Calculated properties

Compound & Symmetry & Case & Functional & Remark & Result & experimental value \\
\hline
HfZrB4 & Immm & - & hybrid DFT (HSE06) & - & average DOS within approximately ±0.2 eV of the Fermi level 0.089 states/eV per atom & - \\
Ti2MoAl3 & Cmmm, #65 & - & DFT (r2SCAN) & - & average DOS within approximately ±0.2 eV of the Fermi level 0.664 states/eV per atom; ħω_p (directional average) 4.609 eV; orientationally averaged ρλ figure of merit 10.54 10⁻¹⁶ Ω m² & - \\
Ag5Zn & P-6m2, #187 & - & DFT-LDA & - & average DOS within approximately ±0.2 eV of the Fermi level 0.297 states/eV per atom & - \\
TaW2Mo & Imm2 & - & optPBE-vdW & - & average DOS within approximately ±0.2 eV of the Fermi level 0.396 states/eV per atom; average electron speed at the Fermi level 7.654 10⁵ m/s & - \\
RhPtNiAl3 & P3m1, #156 & -4.5% biaxial strain in (0001), no Poisson relaxation & DFT-LDA & - & average DOS within approximately ±0.2 eV of the Fermi level 0.474 states/eV per atom & - \\
D1a WNi4 & - & +1.2% axial strain in the [110] direction & DFT (PBEsol) & - & average DOS within approximately ±0.2 eV of the Fermi level 0.915 states/eV per atom; energy relative to the unstrained structure 1.182 meV atom⁻¹; uniaxial stress (tension positive) 2.915 GPa & - \\
Al2RuCu & Fm-3m, #225 & - & hybrid DFT (HSE06) & - & average DOS within approximately ±0.2 eV of the Fermi level 0.321 states/eV per atom; average electron speed at the Fermi level 8.493 10⁵ m/s; polycrystalline shear modulus in the Voigt-Reuss-Hill approximation 56.75 GPa; isotropic Young's modulus in the Voigt–Reuss–Hill (VRH) scheme 153.4 GPa; C11 198.1 GPa; C12 159.7 GPa & - \\
LaRh2Si2P & I4/mmm, #139 & - & MS0 & - & average DOS within approximately ±0.2 eV of the Fermi level 0.402 states/eV per atom & - \\
Ba2ScTiO6 & Fm-3m & - & DFT-LDA & - & average DOS within approximately ±0.2 eV of the Fermi level 0.682 states/eV per atom & - \\
FeC2N2SeS & Cm, #8 & - & optB86b-vdW & not the ground state & average DOS within approximately ±0.2 eV of the Fermi level 0.467 states/eV per atom; near-E_F spin polarization -92.62 %; maximum site-projected spin moment 3.382 Bohr magnetons & - \\
CaPd2AgZn2 & P-3m1, #164 & - & HSE03 & - & average DOS within approximately ±0.2 eV of the Fermi level 0.323 states/eV per atom; polycrystalline shear modulus in the Voigt-Reuss-Hill approximation 24.37 GPa; isotropic Young's modulus in the Voigt–Reuss–Hill (VRH) scheme 65.15 GPa; C11 130.8 GPa; C12 82.22 GPa; C13 41.19 GPa & - \\
VMoSi2 & Pmm2, #25 & - & WC & - & average DOS within approximately ±0.2 eV of the Fermi level 0.668 states/eV per atom; average electron speed at the Fermi level 3.757 10⁵ m/s & - \\
W2CrSi2C5 & P3m1, #156 & - & DFT (r2SCAN) & - & average DOS within approximately ±0.2 eV of the Fermi level 0.309 states/eV per atom; near-E_F spin polarization -20.37 %; maximum site-projected spin moment 1.699 Bohr magnetons & - \\
B2 RhMn & - & - & r²SCAN+SOC & - & average DOS within approximately ±0.2 eV of the Fermi level 0.854 states/eV per atom; maximum site-projected spin moment 3.718 Bohr magnetons; magnitude of the largest atomic orbital magnetic moment 0.017 Bohr magnetons & RhMn (tetragonal CuAu (L1_0) type, P4/mmm): ordered moment 2.3 μB (for Mn, 77 K, neutron diffraction) \\
VW & Fd-3m & - & LDA (VWN) & - & average DOS within approximately ±0.2 eV of the Fermi level 0.897 states/eV per atom; average electron speed at the Fermi level 5.178 10⁵ m/s & - \\
Nb5W & Cmmm & - & DFT-LDA & - & average DOS within approximately ±0.2 eV of the Fermi level 1.267 states/eV per atom & - \\
Mn5Fe & Cmmm & - & DFT (PBEsol) & doubtful & average DOS within approximately ±0.2 eV of the Fermi level 1.167 states/eV per atom; near-E_F spin polarization -5.65 %; maximum site-projected spin moment 1.513 Bohr magnetons & - \\
Al5Y & P4/mmm, #123 & - & hybrid DFT (HSE06) & doubtful & average DOS within approximately ±0.2 eV of the Fermi level 0.423 states/eV per atom & - \\
Ca2PtAuP2 & P-6m2, #187 & under biaxial strain of +4.5% in the (001) plane & DFT-LDA & - & average DOS within approximately ±0.2 eV of the Fermi level 0.262 states/eV per atom & - \\
Ag2Au & I4/mmm, #139 & - & r²SCAN+SOC & - & average DOS within approximately ±0.2 eV of the Fermi level 0.275 states/eV per atom & - \\
Ga3Al2P2Bi3 & R3m, #160 & - & DFT (r2SCAN) & - & average DOS within approximately ±0.2 eV of the Fermi level 0.037 states/eV per atom & - \\
LaLu2Zn & P4mm & - & rev-vdW-DF2 & - & average DOS within approximately ±0.2 eV of the Fermi level 1.058 states/eV per atom; average electron speed at the Fermi level 2.948 10⁵ m/s & - \\
SrMg6Y & P4/mmm, #123 & in the CaMg6Y lattice & r²SCAN+SOC & - & average DOS within approximately ±0.2 eV of the Fermi level 0.728 states/eV per atom & - \\
SrLaAg2Ga2 & P-3m1, #164 & -1.2% axial strain in the [11-20] direction & WC & - & average DOS within approximately ±0.2 eV of the Fermi level 0.937 states/eV per atom & - \\
VWCu2 & Cmmm, #65 & in the VWIr2 lattice & DFT-LDA & - & average DOS within approximately ±0.2 eV of the Fermi level 1.088 states/eV per atom; average electron speed at the Fermi level 2.806 10⁵ m/s & - \\
CaLaPdAu & Amm2 & on the lattice of CaLaPdCu & TPSS & - & average DOS within approximately ±0.2 eV of the Fermi level 0.625 states/eV per atom; average electron speed at the Fermi level 4.465 10⁵ m/s & - \\
CaRu2GeAs & I4mm, #107 & under biaxial strain of -0.5% in the (100) plane & DFT-LDA & - & average DOS within approximately ±0.2 eV of the Fermi level 0.537 states/eV per atom & - \\
ZrPd2Si2 & I4/mmm & - & DFT (r2SCAN) & - & average DOS within approximately ±0.2 eV of the Fermi level 0.488 states/eV per atom & - \\
Cu3BiS2Te2 & Cmm2, #35 & - & DFT (r2SCAN) & - & average DOS within approximately ±0.2 eV of the Fermi level 0.357 states/eV per atom & - \\
L12 Fe3Ge & - & under biaxial strain of -0.8% in the (001) plane & mBEEF & - & average DOS within approximately ±0.2 eV of the Fermi level 0.497 states/eV per atom; average electron speed at the Fermi level 4.470 10⁵ m/s; near-E_F spin polarization 6.79 %; maximum site-projected spin moment 2.575 Bohr magnetons; energy relative to the unstrained structure 0.408 meV atom⁻¹; mean in-plane stress σ_∥ (positive = tensile) -1.128 GPa & unstrained Fe3Ge (Pm-3m): ordered moment 2.2 μB (for Fe, magnetization and Mossbauer spectroscopy) \\
Lu4SnC2Sb & P-6m2, #187 & - & DFT (PBEsol) & - & average DOS within approximately ±0.2 eV of the Fermi level 0.326 states/eV per atom; polycrystalline shear modulus in the Voigt-Reuss-Hill approximation 63.26 GPa; isotropic Young's modulus in the Voigt–Reuss–Hill (VRH) scheme 155.3 GPa; C11 181.1 GPa; C12 49.04 GPa; C13 52.41 GPa & - \\
ordered MnS0.75Se0.25 & Cm, #8 & - & DFT (PBEsol) & not the ground state & average DOS within approximately ±0.2 eV of the Fermi level 0.626 states/eV per atom; near-E_F spin polarization -35.24 %; maximum site-projected spin moment 4.160 Bohr magnetons & - \\